DFT results

[HSE06] ordered NiGaS2Br0.5Cl1.5, two-dimensional crystal (remark: doubtful: a missing or small moment may come from starting with too little spin, or none): largest spin moment on one atom = 0.000 μB
[PBE+D3(BJ)] ordered ZnS0.5Se0.5 in P-4m2, neutral Zn on the S site, supercell of 32 atoms: largest spin moment on one atom = 0.629 μB
[PBEsol] KFeTe2 in C2/c, under +3% of biaxial strain in the (010) plane: largest spin moment on one atom = 2.945 μB
[r2SCAN] MnCaF4 in I4/mcm: largest spin moment on one atom = 4.218 μB
[PBE+U] ZnMn2O4 in I41/amd (remark: not the ground state): largest spin moment on one atom = 3.851 μB
[PBEsol+U] MnO in R-3m: largest spin moment on one atom = 4.606 μB [lab value: ordered moment 4.61 μB (for Mn, 2 K, neutron powder diffraction)]
[LDA+U] MnAs2O6 in P-31m: largest spin moment on one atom = 4.605 μB
[LDA] SnMn3 in P63/mmc: largest spin moment on one atom = 1.817 μB [lab value: ordered moment 3 μB (for Mn, by neutron diffraction)]
[PBEsol] SiO2 in Pna21, neutral H at an interstitial site, supercell of 24 atoms (remark: doubtful): largest spin moment on one atom = 0.366 μB
[r2SCAN] ordered Ba0.5Sr0.5TiO3 in P4mm, N replacing O (site 4 of 4), 16.7% N doping (remark: doubtful): largest spin moment on one atom = 0.553 μB
[LDA+U] MnAsPO6 in P312: largest spin moment on one atom = 4.620 μB
[PBE+U] CoF2 (001) surface in P42/mnm, slab thickness = 6.4 Å: largest spin moment on one atom = 2.772 μB
[PBEsol] CdGdCsTe3 in Cmcm, neutral native Te interstitial, supercell of 36 atoms: largest spin moment on one atom = 6.906 μB
[r2SCAN] CuAl2-type CrSb2 in I4/mcm, (101) surface, 4.3 Å film: largest spin moment on one atom = 3.938 μB
[HSE03] VCsF4 in P-62m: largest spin moment on one atom = 1.500 μB
[PBEsol] GaSe, neutral Ga on the Se site in a sheet, supercell of 36 atoms: largest spin moment on one atom = 0.128 μB
[r2SCAN+rVV10] GaInS3 in R3c, neutral missing Ga atom, supercell of 40 atoms: largest spin moment on one atom = 0.208 μB
[PBEsol] TiNbO4 in P4/mmm: largest spin moment on one atom = 0.376 μB
[r2SCAN+rVV10] MnCs2Te2 in C2/c: largest spin moment on one atom = 4.350 μB
[PBE] CrBr3 in R-3, sheet, 1 layer: largest spin moment on one atom = 2.759 μB
[r2SCAN] ZnGaInO4 in R3m, Hg replacing Ga, 1 out of 4: largest spin moment on one atom = 0.235 μB
[BLYP] HfFe2SrO6 in R3: largest spin moment on one atom = 3.666 μB
[LDA (VWN)] CdCl2-type NiI2 (remark: not the ground state): largest spin moment on one atom = 1.141 μB [lab value: ordered moment 1.6 μB (for Ni, at 4.2 K)]
[r2SCAN] ordered Na0.5Li0.5CrO2 in P-1: largest spin moment on one atom = 2.404 μB
[PBEsol] CrWO4 in P-421m: largest spin moment on one atom = 1.592 μB
[WC] perovskite NiKF3 (remark: not the ground state): largest spin moment on one atom = 1.685 μB [lab value: ordered moment 2.2 μB (cubic, for Ni, 4.2 K)]
[HSE06] MnVO4 in Cmmm: largest spin moment on one atom = 2.730 μB
[PBE] CsCl-type CsI in Pm-3m, neutral I vacancy, 32-atom cell: largest spin moment on one atom = 0.005 μB
[PBE] Cr2CdSe4 spinel: largest spin moment on one atom = 3.174 μB
[HSE03] SnNbVS6 in Cm: largest spin moment on one atom = 1.453 μB
[PBE+U] CrLi2O3 (001) surface in C2/c, slab thickness = 7.0 Å: largest spin moment on one atom = 2.159 μB
[PBE+D3(BJ)] poitevinite (H2CuSO5): largest spin moment on one atom = 0.643 μB